crystal, symmetry, case, theory, remark, result, experiment
NiAg₃, -, "slab model of the (111) surface, thickness of about 9 Å, with substitution of the outermost Ag by Cu", LDA, -, work function 4.86 eV, -
In₃NPAs, "Imm2, orthorhombic", -, PBEsol, -, volume 22.5 Å³ per atom, -
ZnCd5S2Se4, R3, -, r2SCAN, -, volume 26.6 Å³ per atom, -
HfZrO₄, "P2₁/c, monoclinic", "(010)-oriented surface, thickness t = 9.8 Å", PBE, -, surface energy 1.11 J/m², -
MnP-type CoP, -, "(100)-oriented surface, thickness t = 10.0 Å", vdW-DF2, -, theoretical band gap 0.00 eV, -
corundum-type In2O3, R-3c, -, r2SCAN, doubtful: it includes the strain energy of another functional's geometry, formation energy -1.81 eV per atom, "formation enthalpy = -925.92 kJ/mol (α, 298 K)"
Ba2YTaO6, Fm-3m, "(110) surface, 8.9 Å film", PBE0@PBE, -, electron affinity 2.41 eV, -
SnSi₅C₆, "P3m1, trigonal", "neutral vacant Si site (Va_Si) (site 2 of 5), 48-atom supercell, elemental reference states", r2SCAN, -, formation energy 6.99 eV, -
Ga2PAs, P3m1, -, PBE+D3(BJ), -, theoretical band gap 1.02 eV, "Ga2PAs (alloy, F-43m): band gap = 2.0 eV (300 K)"
BaSi₂, "I4₁/amd, tetragonal", "(110)-oriented surface, thickness t = 6.6 Å", PBE, -, mean distance to the nearest neighbour 2.678 Å; distance between the film's outermost nuclei 5.147 Å; shortest distance between two atoms 2.312 Å, -
CaMg2Sb2, P-3m1, -, PET-OMAD-S (machine-learned potential), -, volume 27.7 Å³ per atom, volume = 28.51 Å³/atom (diffraction)
CuAl₅, "P2/m, monoclinic", "(001)-oriented surface, thickness t = 20.0 Å", PW91, -, theoretical band gap 0.00 eV, -
Fe₃Pt₄Ni₅, "P2/m, monoclinic", "neutral vacant Pt site (Va_Pt), periodic cell with 24 atoms", BLYP, -, density of states within about 0.4 eV of the Fermi level 0.883 states/eV per atom; spin polarisation near the Fermi level -51.69 %; net spin moment of the cell 27.47 μB; largest spin moment on one atom 3.114 μB, -
InGa₅Al₄Sb₁₀, "Pm, monoclinic", -, HSE06, doubtful: it includes the strain energy of another functional's geometry, energy of mixing from Ga3Al2Sb5 and In3Al2Sb5 in the Cm structure 3.906 meV/atom, -
ZrO₂, "Pca2₁, orthorhombic", "(100)-oriented surface, thickness t = 10.5 Å", r²SCAN+rVV10, "doubtful: the cells may differ in a second way, such as a distortion that only some of them made, so their differences needn't come from the stated change", ionization energy 7.64 eV, -
MgCdZn₂SeTe₃, "Pm, monoclinic", -, r²SCAN+rVV10, -, theoretical band gap 1.35 eV, -